DFT results

GaAlAs2 (P3m1); DFT-PBEsol; average volume per atom 22.8 A^3/atom
Cd2Zn3SeTe4 (Imm2); revPBE+D3; average volume per atom 29.4 A^3/atom
Sn4SeTe3 (P4/mmm); DFT-PBEsol; formation energy from the elements -0.31 eV per atom
MoIr (P-6m2); DFT-r2SCAN; electronic DOS in a window of about ±0.2 eV centered on the Fermi energy 0.747 states/eV per atom; Fermi velocity averaged over the Fermi surface 6.000 10⁵ m/s; total energy with respect to the P-3m1 structure -320.6 meV/atom
ferroelectric LiTaO3 (R3c); r2SCAN+SOC; average volume per atom 10.5 A^3/atom; vs experiment: volume 10.56 Å³/atom (diffraction)
PbZrO3 (Pm-3m), at 5 GPa; DFT-PBEsol; lowest zone-center optical phonon frequency (negative if imaginary) -141.2 1/cm
Sc3GaO6 (R3), -1.5% biaxial strain in the (11-20) plane; vdW-DF (remark: doubtful); electron effective mass 1.91 m₀
MgGeO3 (Cm), uniaxial strain ∥ [100]: -0.5%; DFT-r2SCAN (remark: doubtful); direction-averaged hole mass mh (harmonic mean) 4.208 m₀
chalcopyrite CdSnAs2 (I-42d); DFT (LDA); average volume per atom 27.2 A^3/atom
NiWO4 (P2/c), uniaxial strain ∥ [100]: +1.2%; DFT-PBE; electron effective mass 0.94 m₀
Zr2Ta3N5 (R-3m); DFT-PBE; formation energy from the elements -1.22 eV per atom
Hf2Mo2C3 (R3m); DFT-PBE; electronic DOS in a window of about ±0.2 eV centered on the Fermi energy 0.558 states/eV per atom
ScIn2AlN4 (P3m1); GW (G0W0@PBEsol); calculated minimum direct band gap 1.730 eV
alpha-MoB2 (P6/mmm); RPBE (remark: doubtful: it includes the strain energy of another functional's geometry); formation energy from the elements -0.28 eV per atom; vs experiment: formation enthalpy -96.2 kJ/mol (hexagonal, 298 K)
TaWMo6 (Pm), biaxially strained by +0.5% in the (001) plane; DFT-PBEsol; lattice parameter along the a axis 2.746 angstrom; lattice parameter b 4.481 angstrom; length of lattice vector c 10.27 angstrom; mass density 12.40 g cm⁻³; nearest-neighbor distance averaged over all atoms 2.692 angstrom; d_min(Ta–first shell) 2.745 angstrom
Ba2ZrTiO6 (P4/mmm), biaxially strained by -1% in the (110) plane; DFT-r2SCAN; E_strained − E_unstrained 3.414 meV/atom; avg. in-plane stress (+ = tension) -3.730 GPa
cubic perovskite CsPbBr3, uniaxial strain ∥ [111]: +0.8%; DFT-PBEsol; average volume per atom 42.2 A^3/atom; vs experiment: unstrained CsPbBr3 (Pm-3m): volume 40.45 Å³/atom (diffraction)
TiPtS4 (P2/m); PBE+D3(BJ); lattice parameter along the a axis 5.420 angstrom; lattice parameter b 3.483 angstrom; length of lattice vector c 5.775 angstrom; mass density 5.656 g cm⁻³; nearest-neighbor distance averaged over all atoms 2.409 angstrom; lattice angle β of the conventional cell 91.80 degrees
LaBiFe2O6 (R32); DFT-PBEsol; average volume per atom 11.3 A^3/atom
PtCu4Al2 (R3m), under uniaxial strain of +1.6% in the [0001] direction, other dimensions fixed; DFT-PBEsol; calculated band-gap energy 0.00 eV
Ge2InGaTe5 (P3m1), biaxially strained by -1% in the (0001) plane; rev-vdW-DF2; E_strained − E_unstrained 1.337 meV/atom; avg. in-plane stress (+ = tension) -0.776 GPa
K2CO3 (P63/mmc); SevenNet-0+D3(BJ) (machine-learned potential); average volume per atom 16.5 A^3/atom; vs experiment: K2CO3 (P21/c): volume 15.71 Å³/atom (diffraction)
SiBC (P-6m2); rev-vdW-DF2; electronic DOS in a window of about ±0.2 eV centered on the Fermi energy 0.208 states/eV per atom; Fermi velocity averaged over the Fermi surface 12.78 10⁵ m/s
TiNbRu2 (P4/mmm); AM05; formation energy from the elements -0.44 eV per atom